First-principles data

[r2SCAN] Ba3Lu4O9 (No. 146): rigidity modulus = 58 GPa, E-modulus = 149 GPa
[PBEsol] cubic perovskite SrVO3: rigidity modulus = 120 GPa, E-modulus = 300 GPa [lab value: shear modulus 90 GPa, Young's modulus 224 GPa]
[PBEsol] MgZrBi (No. 129): rigidity modulus = 34 GPa, E-modulus = 87 GPa
[r²SCAN+rVV10] Ag2MgGeS4 (No. 82): rigidity modulus = 15 GPa, E-modulus = 41 GPa
[r2SCAN] CuZn3InS5 (No. 1): rigidity modulus = 32 GPa, E-modulus = 84 GPa
[r²SCAN+rVV10] NiWO4 (P2/c): rigidity modulus = 78 GPa, E-modulus = 204 GPa
[r2SCAN] Sr3PtZn2 (No. 62): rigidity modulus = 15 GPa, E-modulus = 39 GPa
[r2SCAN] HoMn6Sn4Ge2 (No. 191): rigidity modulus = 57 GPa, E-modulus = 132 GPa
[r2SCAN] Ru3Al2Ge (Cmmm): rigidity modulus = 120 GPa, E-modulus = 307 GPa
[r2SCAN] Ca2PdIn8 (No. 123): rigidity modulus = 26 GPa, E-modulus = 67 GPa
[r²SCAN+rVV10] Rb2AgErCl6 (Fm-3m): rigidity modulus = 11 GPa, E-modulus = 31 GPa
[r2SCAN] CsYF4 (No. 63): rigidity modulus = 15 GPa, E-modulus = 40 GPa
[r²SCAN+rVV10] AgScS2 (R3m): rigidity modulus = 19 GPa, E-modulus = 53 GPa
[r²SCAN+rVV10] CdAlAsSe (No. 160): rigidity modulus = 13 GPa, E-modulus = 36 GPa
[r2SCAN] KBaNi4P4 (No. 123): rigidity modulus = 33 GPa, E-modulus = 84 GPa
[r2SCAN] Ac5GaTe4 (No. 87): rigidity modulus = 26 GPa, E-modulus = 66 GPa
[r²SCAN+rVV10] Fe7Ge3 (No. 12): rigidity modulus = 56 GPa, E-modulus = 149 GPa
[r2SCAN] Ca4Cu3Si (Pmm2): rigidity modulus = 23 GPa, E-modulus = 59 GPa
[r2SCAN] CeHf3O8 (No. 2): rigidity modulus = 68 GPa, E-modulus = 173 GPa
[r2SCAN] ZnAlAsSe (No. 160): rigidity modulus = 38 GPa, E-modulus = 96 GPa
[r2SCAN] YCu2Al5 (Immm): rigidity modulus = 67 GPa, E-modulus = 164 GPa
[PBEsol] ZrAl2Ge (No. 139): rigidity modulus = 70 GPa, E-modulus = 174 GPa
[r²SCAN+U] Li2FeAlO4 (No. 20): rigidity modulus = 41 GPa, E-modulus = 108 GPa
[PBEsol] InAlBi2 (No. 122): rigidity modulus = 19 GPa, E-modulus = 49 GPa
[LDA] ZrIrSi (No. 62): rigidity modulus = 122 GPa, E-modulus = 310 GPa
[r2SCAN] Gd4SiI5 (C2/m): rigidity modulus = 17 GPa, E-modulus = 41 GPa
[r2SCAN] TiMnGe (P-62m): rigidity modulus = 75 GPa, E-modulus = 184 GPa
[r²SCAN+rVV10] In4Sb2Se9 (No. 11): rigidity modulus = 15 GPa, E-modulus = 39 GPa
[r2SCAN] FeB-type HfSi: rigidity modulus = 103 GPa, E-modulus = 255 GPa
[r2SCAN] Ti3TlN (Pm-3m): rigidity modulus = 72 GPa, E-modulus = 186 GPa
[PBEsol] CsCl-type RuSi (No. 221): rigidity modulus = 122 GPa, E-modulus = 320 GPa
[r2SCAN] NbNiB3 (No. 63): rigidity modulus = 131 GPa, E-modulus = 341 GPa